{"compound": "rhombohedral ZnAlAsSe", "space_group": "#160", "system": "biaxially strained by -1.5% in the (0001) plane", "method": "evGW0@PBEsol", "theoretical direct band gap [eV]": 2.574}
{"compound": "tetragonal strontium hafnate", "method": "DD-RSH-CAM", "theoretical direct band gap [eV]": 7.044, "observed": "SrHfO3 (Pnma): band gap = 6.1 eV (film, spectroscopic ellipsometry)"}
{"compound": "rhombohedral La3Au3SbAs2H3", "space_group": "#146", "method": "DFT-r2SCAN", "theoretical direct band gap [eV]": 0.787}
{"compound": "trigonal Zn6S2Se3Te", "space_group": "#156", "method": "PBE0", "theoretical direct band gap [eV]": 1.997}
{"compound": "monoclinic FeAsSe", "space_group": "#14", "method": "DFT-HSE06", "theoretical direct band gap [eV]": 1.448, "observed": "band gap = 0.6 eV (arsenopyrite type, ceramic, thermal gap, from resistivity at 600-900 K, resistivity vs temperature)"}
{"compound": "rhombohedral GaSF", "space_group": "#160", "method": "DD-RSH-CAM", "theoretical direct band gap [eV]": 5.761}
{"compound": "trigonal LaY2LuO6", "space_group": "#156", "method": "DFT-r2SCAN", "theoretical direct band gap [eV]": 4.590}
{"compound": "monoclinic Mg6SSe2Te3", "space_group": "#6", "method": "LDA (VWN)", "theoretical direct band gap [eV]": 1.785}
{"compound": "wurtzite indium phosphide", "space_group": "#186", "system": "biaxially strained by -3% in the (10-10) plane", "method": "DFT-HSE06", "theoretical direct band gap [eV]": 1.579, "observed": "InP (P63mc): band gap = 1.42 eV (nanostructure, 300 K, photoluminescence)"}
{"compound": "hexagonal cadmium sulfide", "system": "[0001]–[1-100] shear strain: +1.5%", "method": "HLE16", "theoretical direct band gap [eV]": 2.617, "observed": "unstrained CdS (P63mc): band gap = 2.4 eV (bulk)"}
{"compound": "BaCaAg2As2", "space_group": "P-3m1", "system": "+2% biaxial strain in the (11-20) plane", "method": "r2SCAN+SOC", "remark": "doubtful: the gap is so narrow that the bands may be crossed or inverted", "theoretical direct band gap [eV]": 0.057}
{"compound": "hexagonal ordered Mg0.75Zn0.25O", "space_group": "#187", "system": "biaxially strained by +0.75% in the (0001) plane", "method": "DFT-HSE06", "theoretical direct band gap [eV]": 4.390}
{"compound": "Mg2SiO4", "space_group": "P-3m1", "system": "+1% biaxial strain in the (0001) plane", "method": "DFT-HSE06", "theoretical direct band gap [eV]": 6.578, "observed": "unstrained Mg2SiO4 (forsterite, Pnma): optical gap = 7.5 eV (single crystal, onset of absorption, possibly excitonic, band gap may be higher, optical transmission)"}
{"compound": "Cd4Zn2Se5Te", "space_group": "P3m1", "system": "at 0.5 GPa", "method": "GW (G₀W₀@r2SCAN)", "theoretical direct band gap [eV]": 0.924}
{"compound": "orthorhombic Al2PAsO8", "space_group": "#65", "system": "[001]–[100] shear strain: +2.4%", "method": "DFT-HSE06", "theoretical direct band gap [eV]": 4.127, "elastic strain energy [meV/atom]": 3.766, "shear stress [GPa]": 5.962}
{"compound": "MgCd2Zn2O5", "space_group": "R3m", "method": "AM05", "theoretical direct band gap [eV]": 0.356}